Calculated properties

Ta2WCN2 (space group Pm), +3.6% uniaxial strain along [001], other dimensions held by r²SCAN => mean distance to the nearest neighbour 2.102 Å, shortest distance from W to its first shell of neighbours 2.159 Å, longest distance from W to its first shell of neighbours 2.179 Å
Nb2AsP (space group Imm2), -2.25% biaxial strain in the (001) plane by LDA => lattice constant a 3.260 Å, lattice constant b 3.301 Å, lattice constant c 11.65 Å, density 7.724 g/cm³, mean distance to the nearest neighbour 2.505 Å, shortest distance from P to its first shell of neighbours 2.489 Å
Pb2SnTiO6 (space group P4/mmm) by revTPSS (remark: doubtful: it includes the strain energy of another functional's geometry) => formation energy -1.91 eV/atom
Cd3Sc2SiO8 (space group Cm) by LDA => electron effective mass 0.30 m_e
TaMoS4 (space group Pm) by PBE+D3(BJ) => formation energy -1.10 eV/atom
CoCu2Al (space group Immm) by EAM (force field) (remark: without LO-TO splitting) => highest zone-center phonon 325 cm-1
Ga4Te3S (space group P3m1) by PET-OMat-S+D3(BJ) (machine-learned potential) (remark: without LO-TO splitting) => highest zone-center phonon 288 cm-1
rock-salt tin telluride by LDA => shear modulus (Hill average) 32.84 GPa, Young's modulus (Hill average) 81.03 GPa, elastic constant C11 146.3 GPa, elastic constant C12 2.92 GPa, elastic constant C44 18.28 GPa, Poisson's ratio (Hill average) 0.234 [experimental value: shear modulus 20.8 GPa (isotropic average of measured elastic constants), Young's modulus 51.2 GPa (ultrasonic pulse echo), C11 109.3 GPa (cubic, 293 K), C12 7.5 GPa (298 K), C44 9.69 GPa (298 K), Poisson's ratio 0.3 (ultrasonic pulse echo)]
ZrHf3Si2Ge2 (space group Pmm2) by r²SCAN => density of states within about 0.2 eV of the Fermi level 0.371 states/eV per atom
Li2TiMoO6 (space group R3) by GGA-PBE => hole mass (harmonic mean over directions) 2.088 m_e
La2Co3 (space group Cmce), +2% uniaxial strain along [100] by MACE-MPA-0 (machine-learned potential) => volume 19.3 Å³/atom [experimental value: unstrained La2Co3 (Cmce): volume 19.59 Å³/atom (diffraction)]
BiMn2VO7 (space group Cm) by WC (remark: doubtful: it includes the strain energy of another functional's geometry) => formation energy -1.71 eV/atom
Ti3GeO8 (space group Cm), +3% biaxial strain in the (100) plane, other dimensions held by rigid-ion Morse (force field) => energy relative to the unstrained cell 28.82 meV/atom, mean in-plane stress, positive in tension 12.63 GPa
Li6MnO4 (space group P63mc) by GGA-PBEsol => volume 9.3 Å³/atom
Sr2HfRuO6 (space group P4/mmm) by r²SCAN (remark: doubtful) => density of states within about 0.2 eV of the Fermi level 0.199 states/eV per atom, spin polarisation near the Fermi level -88.34 %, largest spin moment on one atom 1.192 μB
In2TlScBr6 (space group Fm-3m), at 8 GPa by LDA => volume 28.3 Å³/atom
PbGe7 (space group Pmm2) by GGA-PBEsol => elastic Debye temperature 277.4 K
CuAu-ordered GaAlN2, -2% biaxial strain in the (001) plane by MACE-MPA-0+D3(BJ) (machine-learned potential) => lowest optical phonon at the zone centre (negative if imaginary) 240.5 cm⁻¹
PbBPF10 (space group P-62m) by PBE0@PBE => calculated smallest direct gap 9.029 eV
Sc5In3N8 (space group Pmm2), +2.4% uniaxial strain along [010] by GGA-PBE => lattice constant a 3.241 Å, lattice constant b 9.415 Å, lattice constant c 6.418 Å, density 5.777 g/cm³, mean distance to the nearest neighbour 2.258 Å, shortest distance from N to its first shell of neighbours 2.209 Å
ScHO2 (space group Cmc21), at 6 GPa by rev-vdW-DF2 (remark: doubtful) => hole mass (harmonic mean over directions) 1.056 m_e
SmSbTe (space group P4/nmm), +1.5% shear strain between [110] and [001] by GGA-PBEsol => density of states within about 0.2 eV of the Fermi level 3.119 states/eV per atom, spin polarisation near the Fermi level 84.79 %, largest spin moment on one atom 5.313 μB, energy relative to the unstrained cell 0.291 meV/atom, shear stress 0.232 GPa
cubic double perovskite strontium zinc tungstate by PET-OMat-S (machine-learned potential) => volume 13.1 Å³/atom [experimental value: volume 12.59 Å³/atom (diffraction)]
YTiO3 (space group P63/mmc) by PW91 => density of states within about 0.2 eV of the Fermi level 0.528 states/eV per atom
In3Au (space group Fm-3m) by LDA => calculated band gap 0.00 eV
Ti2IrNiSi2 (space group P21/m) by GGA-PBE => formation energy -0.90 eV/atom
tin monoxide, 2D slab, +1.2% uniaxial strain along a shortest lattice vector by GGA-PBE (remark: doubtful) => electron effective mass 0.96 m_e
tetragonal tungsten trioxide (space group P4/nmm), +0.8% biaxial strain in the (001) plane by r²SCAN => volume 14.1 Å³/atom [experimental value: unstrained WO3 (P4/nmm): volume 13.83 Å³/atom (diffraction)]
Sr2HfSnO6 (space group Fm-3m), at 6 GPa by GGA-PBEsol => calculated band gap 4.35 eV
HfTiNb2O8 (space group C222) by r²SCAN => largest spin moment on one atom 0.544 μB
Ti7NiSi8 (space group Cm) by GGA-PBEsol => calculated band gap 0.00 eV
Si5GeN8 (space group Cc), -2.4% uniaxial strain along [100] by PET-MAD-S 1.6 (machine-learned potential) => volume 10.6 Å³/atom